DFT results

(001) CuTi3O surface (Cmcm) | r2SCAN | surface energy σ: 2.20 J m⁻²
LaCCl (C2/m) | r2SCAN | ρ_calc: 4.29 g cm⁻³ | ΔE vs. competing phases: 20 meV/atom | cohesive energy: 5.80 eV/atom | DOS(E_F): 0.36 per eV per atom
ZnAl2S4 (Fd-3m) | r2SCAN | V/N: 17.9 Å3/atom; vs lab value: volume 17.88 Å³/atom (diffraction)
Li2Ti4O9 (P-3c1) | HSE06 | optical dielectric constant: 4.82 | lowest optical phonon frequency at Γ: 90 1/cm | highest optical phonon frequency for q → 0 including the nonanalytic term: 874 1/cm
Al2W3Si4 (C2) | the Boltzmann equation for a metal (r2SCAN, scaled by Ziman's formula, with PBEsol's spin-orbit correction) | phonon contribution to the resistivity at 77 K from Ziman's formula with the r2SCAN functional and any spin-orbit coupling (SOC) correction: 5.85 μΩ·cm
Sc3GeS2 (Immm) | r2SCAN | ρ_calc: 3.98 g cm⁻³ | ΔE vs. competing phases: -12 meV/atom | DOS(E_F): 0.29 per eV per atom
ZrCu2Sr2Se5 (C2/m), gap: HSE06, wavelength: 589, thickness: 500 | r2SCAN with independent particles and HSE06's gap, at long wavelengths | n(0) (IPA): 2.954 | IPA birefringence Δn(0) in the static limit: 0.379
Sc2SiTe (P63/mmc) | r2SCAN | bulk modulus B_0: 73 GPa
Pd2La2O5 (P42/m) | DD-r2SCANH with spin-orbit coupling | computed VBM–CBM gap: 2.86 eV
tetragonal GaAgS2 | PBEsol, with HSE06's band energies | acoustic-mode share of the resistance to electron transport, to the nearest 5 percent: 0.00 % | electron momentum relaxation time: 56 fs | electron mobility μ_e along the most favorable axis, from full electron–phonon matrix elements: 500 cm²/Vs | magnitude of the Seebeck coefficient at an electron concentration of 10¹⁸ cm⁻³ in that model: 250 uV/K | conduction-band density-of-states mass from the HSE06 band structure: 0.19 m_e | electron mobility perpendicular to the c axis in a tetragonal, trigonal or hexagonal crystal: 470 cm²/Vs
Ti4AsN3 (P63/mmc) | r2SCAN, from the optical spectrum | plasma frequency ω_p of the free electrons: 2.80 eV
Al2BaSb2O7 (R32) | HSE06 | κ_L along a at 300 K (HSE06, BTE): 3.16 W/m-K | phononic thermal conductivity κ_ph parallel to the crystallographic b axis at 300 K from the BTE at the HSE06 level: 3.16 W/m-K | HSE06 lattice thermal conductivity κ_lat in the c direction at 300 K from the phonon Boltzmann equation: 1.98 W/m-K | phonon mean free path at which the normalized cumulative κ_L reaches 0.5 (BTE with HSE06, T = 300 K): 15.2 nm | HSE06-BTE average κ_lat at 300 K with no isotope scattering: 2.78 W/m-K | four-phonon scattering fraction for heat-carrying phonons at 300 K (BTE, HSE06): 15.0 %